DFT results

Q: What does PET-OMAD-S (machine-learned potential) give for Hf3W2 in No. 166?
A: The volume is 18.8 Å³ per atom.

Q: What does MACE-MPA-0 (machine-learned potential) give for InNTi2 in No. 160?
A: The volume is 14.6 Å³ per atom.

Task: estimate the DFT (LDA) result for AgCu2Ta in No. 123.
Answer: energy of formation 0.11 eV per atom

Q: What does PET-OMat-S (machine-learned potential) give for D022 VNi3 in I4/mmm?
A: The volume is 11.2 Å³ per atom.
In experiments on VNi3 (I4/mmm), the volume is 11.14 Å³/atom (diffraction).

Task: estimate the vdW-DF3-opt2 result for O4Ru in No. 121 (pressurized to 1.5 GPa).
Answer: volume 14.0 Å³ per atom

Q: What does MACE-MPA-0 (machine-learned potential) give for Mn2RhTi3 in No. 123?
A: The highest zone-centre vibration of the computed cell is 291.7 cm⁻¹.

Task: estimate the SevenNet-l3i5 (machine-learned potential) result for In2SSc2 in No. 166.
Answer: lowest optical phonon at the zone centre (negative if imaginary) 35.11 cm⁻¹

Q: What does N12 give for VFeCoGa in F-43m (remark: without LO-TO splitting)?
A: The top optical phonon is 250 cm⁻¹.

Q: What does MVS give for CdSn4Te5 in No. 87?
A: The computed band gap is 0.00 eV.

Q: What does DFT-PBEsol give for SnSi3Ge4 in R3m?
A: The density of states within about 0.2 eV of the Fermi level is 0.078 states/eV per atom.

Q: What does DFT-PBEsol give for AgHf4Zn in No. 123?
A: The resistivity at 300 K is 45.6 μΩ cm.

Q: What does DFT-r2SCAN give for Cd4Co in No. 87 (remark: without LO-TO splitting)?
A: The top optical phonon is 202 cm⁻¹.